DFT results

Q: What does MS2 give for CuGaOSe in P3m1?
A: The calculated band gap is 0.00 eV.

Task: estimate the HSE06 result for TaN in P-62m (+2% uniaxial strain along [1-100]).
Answer: calculated band gap 0.00 eV
As measured, unstrained TaN (ε, hexagonal, P-62m) has a band gap of 0 eV (a metal, no gap).

Q: What does evGW@r2SCAN give for Sr3Sb2O8 in R-3m (biaxial ε_∥ = +1%, (0001) plane)?
A: The calculated band gap is 5.69 eV.

Task: estimate the PBEsol+U result for CrBaO4 in I41/a (uniaxially strained by -0.5% along [100]).
Answer: calculated band gap 2.68 eV
Measurements on unstrained CrBaO4 (Pnma) find a band gap of 2.63 eV (powder, UV-visible diffuse reflectance).

Task: estimate the HSE06 result for BiGa2Ag3Se6 in C2/m (remark: doubtful).
Answer: calculated band gap 0.27 eV

Task: estimate the GAM result for RuFeO3 in R3c (remark: doubtful: the cell isn't fully relaxed).
Answer: calculated band gap 0.00 eV

Task: estimate the HSE06 result for rhombohedral AlLaO3 in R-3c.
Answer: calculated band gap 5.50 eV
When it is measured, the band gap is 5.6 eV (perovskite).

Q: What does GGA-PBEsol give for In2Mg4AsPN8 in Pm?
A: The calculated band gap is 1.69 eV.

Task: estimate the evGW0@r2SCAN result for BiTiBaNaO6 in F-43m (biaxial ε_∥ = -0.5%, (001) plane).
Answer: calculated band gap 2.85 eV

Task: estimate the HSEsol result for MgPb2GeS4 in Pmm2.
Answer: calculated band gap 0.43 eV

Task: estimate the evGW@r2SCAN result for Ba3ZnSe4 in R-3c (+1.6% uniaxial strain along [0001], other dimensions held).
Answer: calculated band gap 3.16 eV

Task: estimate the r2SCAN50 result for AlGa4Y2BN8 in Amm2.
Answer: calculated band gap 5.22 eV